Simulation summary

GGA-PBEsol predicts that GeSi2N4 (Imma) (-0.8% biaxial strain in the (001) plane) has an electron band mass of 0.32 m_e.
GGA-PBEsol gives LuInGaAlO6 (Cm) (+2.4% uniaxial strain along [010], other dimensions held) a calculated minimum direct band gap of 1.919 eV.
SevenNet-0 (machine-learned potential) gives half-Heusler ScNiBi a volume per atom of 20 Å3/atom.
PET-OMat-S (machine-learned potential) gives NbV2In (Ama2) (+0.75% biaxial strain in the (001) plane) a strain energy per atom of 0.988 meV/atom and an average in-plane stress (tensile positive) of 1.244 GPa.
PET-OMAD-S+D3(BJ) (machine-learned potential) predicts that strontium lanthanum gallate (I4mm) (+1% uniaxial strain along [110]) has a volume per atom of 13 Å3/atom.
GGA-PBEsol gives MnFe4Pt2Co3 (Pm) an electronic density of states near the Fermi level (within about 0.2 eV) of 0.583 states/eV per atom, a near-EF spin polarization of -38.71 % and a largest atomic spin magnetic moment of 3.550 μ_B.
B3LYP predicts that zinc-blende GaN (F-43m) has a calculated minimum direct band gap of 2.993 eV. Experiment gives it a band gap of 3.3 eV (zincblende, 0 K, direct).
GGA-PBEsol gives SrLa2SnO6 (P2_1/c) (at 6 GPa) an electron band mass of 0.52 m_e.
GGA-PBE predicts that VTaGe2Si2 (C2) has a volume per atom of 15 Å3/atom.
GGA-PBE gives CuGa2SnN4 (P-6m2) an electronic density of states near the Fermi level (within about 0.2 eV) of 0.204 states/eV per atom.
PET-OMat-S (machine-learned potential) gives BaYAgCuO5 (P4mm) (-1% biaxial strain in the (001) plane) a volume per atom of 14 Å3/atom.
GGA-PBEsol gives K2ClBr (R-3m) (+1% biaxial strain in the (0001) plane, other dimensions held) a static εr of 6.
PBE+D3(BJ) gives InAsAl2P4 (P3m1) a volume per atom of 22 Å3/atom.
RPBE gives Ga2SbBN4 (P-6m2) an electronic density of states near the Fermi level (within about 0.2 eV) of 0.228 states/eV per atom.
PET-OMat-S (machine-learned potential) predicts that Pb3Se2Te (Immm) has a volume per atom of 32 Å3/atom.
LAK predicts that MnFeNi6 (P4/mmm) has an electronic density of states near the Fermi level (within about 0.2 eV) of 0.340 states/eV per atom, a near-EF spin polarization of -25.08 % and a largest atomic spin magnetic moment of 3.626 μ_B.
r²SCAN gives NaTe2O6 (Fd-3m) a calculated VBM–CBM gap of 0.0 eV.
GGA-PBE predicts that copper gallium sulfide (P3m1) (-1.5% biaxial strain in the (0001) plane) has an electronic density of states near the Fermi level (within about 0.2 eV) of 0.126 states/eV per atom and an average in-plane stress (tensile positive) of -2.126 GPa.
GGA-PBEsol gives Ti4Ni3P8 (P-4m2) (remark: doubtful: it includes the strain energy of another functional's geometry) a formation enthalpy of -0.9 eV/atom.
BLYP predicts that CoNi7Al8 (Pmmm) (+1% biaxial strain in the (001) plane) has an electronic density of states near the Fermi level (within about 0.4 eV) of 0.468 states/eV per atom, a near-EF spin polarization of -2.75 % and a largest atomic spin magnetic moment of 0.476 μ_B.
GGA-PBE gives silver bifluoride (R-3m) (on the lattice of NaHF2) a static εr of 6.
r²SCAN+rVV10 predicts that BaMg2Bi2 (P-3m1) (-3% biaxial strain in the (0001) plane) has a volume per atom of 33 Å3/atom. Measurements on unstrained BaMg2Bi2 (P-3m1) find a volume of 33.63 Å³/atom (diffraction).
GFN1-xTB (tight binding) predicts that MoSSe (P6_3mc) (+2.4% biaxial strain in the (0001) plane) (remark: doubtful: it relaxed to a cell whose proportions differ from the given one's by over 8%) has a lowest optical-branch frequency at the BZ center (negative for an imaginary mode) of 14.63 cm^-1.
GGA-PBE gives SnSiC2 (P6_3mc) a formation enthalpy of 0.4 eV/atom.
PET-MAD-S 1.6 (machine-learned potential) gives Hf2ZrC2N (P3m1) a formation enthalpy of -1.5 eV/atom.
PET-OMAD-S (machine-learned potential) gives Pb2AlNbO6 (P4/mmm) (+1% biaxial strain in the (100) plane) a volume per atom of 12 Å3/atom.
PET-OMAD-S (machine-learned potential) gives VMo3C2 (Pc) (+2% biaxial strain in the (001) plane) a strain energy per atom of 13.54 meV/atom and an average in-plane stress (tensile positive) of 8.826 GPa.
GGA-PBEsol predicts that InGa3Al2N6 (Cm) (-3% biaxial strain in the (010) plane) has a distance from gallium to the furthest atom in its first coordination sphere of 1.955 Å and a relative change in the (010) interplanar spacing of 2.386 %.
SevenNet-l3i5 (machine-learned potential) gives NiAg (R-3m) (+1.5% uniaxial strain along [0001]) (remark: without LO-TO splitting) an ω_max(Γ) of 219 cm^-1.
GGA-PBEsol gives MgAgAs-type ErNiSb (-2.25% biaxial strain in the (001) plane) a density of 9.749 g/cm³, a mean NN distance of 2.680 Å, a minimum first-shell distance around Er of 2.680 Å, a distance from erbium to the furthest atom in its first coordination sphere of 2.680 Å and a relative change in the (001) interplanar spacing of 1.202 %.
GGA-PBE predicts that ilmenite-type ZnTiO3 (R-3) (+0.8% uniaxial strain along [11-20]) has a calculated VBM–CBM gap of 3.0 eV. Experiment gives unstrained ZnTiO3 (R-3) a band gap of 3.1 eV.
r²SCAN predicts that LiPtCd2 (Fm-3m) has an electronic density of states near the Fermi level (within about 0.2 eV) of 0.309 states/eV per atom and an average vF of 10.80 10⁵ m/s.